DFT results

Q: What does LDA give for Cd4 Hg1 S6 Zn1 (Cm)?
A: The calculated VBM–CBM gap is 0.76 eV.

Task: estimate the HSE06 result for a (100) slab of α-Sr2VO4 (I4/mmm) (5.7 Å film).
Answer: calculated VBM–CBM gap 0.00 eV
Experiment gives Sr2VO4 (I4/mmm) a band gap of 0.2 eV (film, optical conductivity).

Q: What does HSE06 give for a (110) slab of Ir1 Ni1 Y2 (Fm-3m) (7.1 Å film)?
A: The calculated VBM–CBM gap is 0.00 eV.

Q: What does r2SCAN give for La1 Rh4 Sn6 (I-42m)?
A: The calculated VBM–CBM gap is 0.00 eV.

Task: estimate the HSE06 result for a (110) slab of Mo2 Pd1 V3 (P4/mmm) (8.7 Å film).
Answer: calculated VBM–CBM gap 0.00 eV

Task: estimate the HSE06 result for Cr1 Nb2 Ru1 (P4/mmm).
Answer: calculated VBM–CBM gap 0.00 eV

Task: estimate the HSE06 result for a (110) slab of Al5 Cu1 Ir1 Ni3 (P4mm) (8.2 Å film).
Answer: calculated VBM–CBM gap 0.00 eV

Q: What does HISS give for Ba1 Bi1 Br1 Ca1 (R-3m)?
A: The calculated VBM–CBM gap is 2.65 eV.

Q: What does HSE06+D3 give for a sheet of ZrICl (C2/m) (1 layer)?
A: The calculated VBM–CBM gap is 1.29 eV.

Q: What does LDA give for ZnCdSn2S2Cl4 (C2/m)?
A: The calculated VBM–CBM gap is 2.09 eV.

Q: What does HSE06 give for a (001) slab of As1 Au2 Rb1 S4 (I222) (8.6 Å film)?
A: The calculated VBM–CBM gap is 2.88 eV.

Task: estimate the r2SCAN-L result for a sheet of S5 Se1 Ta2 W1 (Cm) (1 layer).
Answer: calculated VBM–CBM gap 0.00 eV